DFT results

Crystal, Symmetry, System, Theory, Result, experiment
Ca2WMoO8, C2, "+1% biaxial strain in the (010) plane, other dimensions held", DFT (PBE), mean nearest-neighbour (NN) spacing 1.917 Å; shortest O–neighbor distance in the first coordination shell 1.761 Å; maximum distance from O to its first-shell neighbors 1.938 Å, -
rhombohedral CoNiSi4, R-3m, -, optB86b-vdW, DOS near E_F (about ±0.2 eV) 0.179 states/eV per atom, -
cubic Ag3Ni, Pm-3m, -, DFT-LDA, average v_F 5.281 10⁵ m/s, -
trigonal ordered In0.5Ga0.5N, P3m1, -, HSE06 hybrid DFT, calculated minimum direct energy gap 1.455 eV, "In0.5Ga0.5N (alloy, wurtzite, P63mc): band gap 1.75 eV (film, 295 K, optical absorption)"
CsPbI2Br, Pmmm, started as Pmmm, HSE06@PBE, calculated energy gap 2.8 eV, -
tetragonal LuBiGa2O6, P4/mmm, -, HSE06@PBE, calculated energy gap 3.6 eV, -
cubic ordered Hf0.75Ti0.25C, Pm-3m, -, MACE-MPA-0 (machine-learned potential), lowest zone-centre optic mode frequency (negative when imaginary) 145.4 cm^-1, -
trigonal ordered ZnS0.5Se0.375Te0.125, P3m1, -, MACE-MPA-0 (machine-learned potential), lowest zone-centre optic mode frequency (negative when imaginary) 23.89 cm^-1, -